First-principles data

Task: estimate the HSE06 result for Cs3Ga2AlTe6 [I-4m2].
Answer: calculated direct band gap 1.48 eV

Task: estimate the r2SCAN+U result for monoclinic GaCrO₃ [C2/c].
Answer: calculated direct band gap 3.20 eV

Task: estimate the HSE06 result for tetragonal Y₂O(SeO₃)₂ [I4/m].
Answer: calculated direct band gap 5.40 eV

Task: estimate the HSE06 result for SrTa4O11 [P6322].
Answer: calculated direct band gap 5.23 eV, volumetric mass density 7.85 g/cm³ and formation energy with respect to competing phases -17 meV atom⁻¹

Q: What does HSE06 give for monoclinic In₂Ga₇Te₉ [C2/m]?
A: The calculated direct band gap is 1.91 eV.

Task: estimate the HSE06 result for Dy7As3Se6 [P-31m] (remark: 4f levels left out).
Answer: calculated direct band gap 1.89 eV and calculated fundamental gap including spin–orbit effects 0.69 eV

Task: estimate the HSE06 result for monoclinic LiCuZn₄Al₂O₈ [Pm].
Answer: calculated direct band gap 2.41 eV

Q: What does HSE06+D3 give for Zn2SiS4 [Pnma]?
A: The calculated direct band gap is 3.84 eV, the volumetric mass density is 3.31 g/cm³ and the formation energy with respect to competing phases is 71 meV atom⁻¹.

Task: estimate the HSE06 result for InRe3N6 [P63/mcm].
Answer: calculated direct band gap 1.01 eV and calculated fundamental gap including spin–orbit effects 0.51 eV

Task: estimate the HSE06 result for Cs2BiInS4 [P2/c].
Answer: calculated direct band gap 2.83 eV and calculated fundamental gap including spin–orbit effects 2.09 eV

Q: What does HSE06 give for trigonal NaLiCuPO₄ [P3₂]?
A: The calculated direct band gap is 4.49 eV, the volumetric mass density is 3.18 g/cm³ and the formation energy with respect to competing phases is 68 meV atom⁻¹.

Task: estimate the HSE06 result for LiLaYTiO5Cl [P4/nmm].
Answer: calculated direct band gap 3.35 eV

As measured, GaAs0.25Sb0.75 (alloy, F-43m) has a band gap of 0.68 eV (polycrystal, 300 K, optical).
Task: estimate the HSE06 result for Ga4Sb3As [P-43m].
Answer: calculated direct band gap 0.71 eV and calculated fundamental gap including spin–orbit effects 0.25 eV

Q: What does PBEsol give for monoclinic Zr₂ON₂ [C2/c]?
A: The calculated direct band gap is 1.73 eV.

Q: What does HSEsol give for triclinic Hg₁₀Zn₆BeTcO₁₈ [P1]?
A: The calculated direct band gap is 2.31 eV, the volumetric mass density is 8.24 g/cm³ and the formation energy with respect to competing phases is 207 meV atom⁻¹.

Q: What does HSE06 give for tetragonal CuMg₂InS₄ [I4̄2m]?
A: The calculated direct band gap is 2.41 eV and the calculated fundamental gap including spin–orbit effects is 2.39 eV.

Task: estimate the HSE06 result for tetragonal Cs₃Ag₂H₄Br₄F₅ [P4̄2m].
Answer: calculated direct band gap 3.95 eV and calculated fundamental gap including spin–orbit effects 3.84 eV

In the lab, In0.25Ga0.75N (alloy, wurtzite, P63mc) shows a band gap of 2.71 eV (film, spectroscopic ellipsometry).
Q: What does HSE06 give for cubic ordered In₀.₂₅Ga₀.₇₅N [P4̄3m]?
A: The calculated direct band gap is 2.14 eV.

Task: estimate the HSE06 result for orthorhombic cesium perrhenate (CsReO₄) [Pbcn].
Answer: calculated direct band gap 5.88 eV

Task: estimate the HSE06 result for orthorhombic praseodymium gallate (PrGaO₃) [Pnma] (remark: 4f levels left out).
Answer: calculated direct band gap 5.57 eV and calculated fundamental gap including spin–orbit effects 5.52 eV

In the lab, AgSbS2 (miargyrite, monoclinic, Cc) shows a band gap of 1.72 eV (powder, diffuse reflectance spectroscopy).
Task: estimate the HSE06 result for orthorhombic silver antimony sulfide (AgSbS₂) [Pnma].
Answer: calculated direct band gap 2.04 eV

Q: What does r2SCAN+U+rVV10 give for tetragonal Ba₃Ti₂O₇ [I4/mmm]?
A: The calculated direct band gap is 2.55 eV.

Q: What does HSE06 give for triclinic Gd₄Fe₃O₁₂ [P1̄]?
A: The calculated direct band gap is 1.74 eV.

Q: What does HSE06 give for tetragonal HfOSe [P4/nmm]?
A: The calculated direct band gap is 1.68 eV and the calculated fundamental gap including spin–orbit effects is 1.45 eV.

Experimentally, Li2WO4 (R-3) has an optical gap of 4.1 eV (direct allowed Tauc fit, UV-Vis Kubelka-Munk Tauc plot).
Task: estimate the PBE0 result for Li2WO4 [Fd-3m].
Answer: calculated direct band gap 7.28 eV, calculated fundamental gap including spin–orbit effects 7.24 eV and volumetric mass density 5.73 g/cm³

Q: What does PBE0 give for EuZr6WO16 [P1]?
A: The calculated direct band gap is 1.82 eV, the volumetric mass density is 6.58 g/cm³ and the formation energy with respect to competing phases is 83 meV atom⁻¹.

Q: What does HSE06 give for tetragonal Na₃AuO₃ [P4₂/mnm]?
A: The calculated direct band gap is 3.72 eV and the calculated fundamental gap including spin–orbit effects is 3.64 eV.

Q: What does HSE06 give for trigonal Ba₃HgNb₂O₉ [P3̄m1]?
A: The calculated direct band gap is 4.35 eV and the calculated fundamental gap including spin–orbit effects is 4.08 eV.

Q: What does HSE06 give for triclinic Zn₂PtO₄ [P1]?
A: The calculated direct band gap is 2.73 eV and the calculated fundamental gap including spin–orbit effects is 2.79 eV.

Task: estimate the HSE06 result for Sm4CdZnPd2O12 [P-1] (remark: 4f levels left out).
Answer: calculated direct band gap 2.73 eV and calculated fundamental gap including spin–orbit effects 2.72 eV

Task: estimate the HSE06 result for orthorhombic MgIn₂Se₂S₂ [Imma].
Answer: calculated direct band gap 1.17 eV

Task: estimate the r2SCAN result for monoclinic Li₂HgGaAlS₅ [C2].
Answer: calculated direct band gap 2.51 eV